DFT results

Within r2SCAN, Hg$_7$S$_4$Te$_3$ in R3m is found to have a volume of 29.9 Å³ per atom.
Within SevenNet-0 (machine-learned potential), Sn$_2$Cd$_2$SeTe$_3$ in Pm is found to have a volume of 34.1 Å³ per atom.
In the lab, NaCdPO4 (Pna21) shows a volume of 12.71 Å³/atom (diffraction). Within PBEsol, sodium cadmium phosphate in I-4 is found to have a volume of 15.5 Å³ per atom.
LiZnSH in R-3m was studied in optB88-vdW, where its volume equals 14.7 Å³ per atom.
Within rMS-RPBEl, In$_2$TlAl$_2$Sb$_5$ in Imm2 (6 GPa) is found to have a volume of 30.2 Å³ per atom.
Within r2SCAN, CaZrN$_2$ in R-3m is found to have a volume of 13.3 Å³ per atom.
Within HSE06, Ga$_3$Al$_2$PAs$_4$ in R3m (uniaxially strained by -0.8% along [11-20]) is found to have a volume of 22.3 Å³ per atom.
Within optPBE-vdW, VTe$_4$ in P4/mcc is found to have a volume of 29.3 Å³ per atom.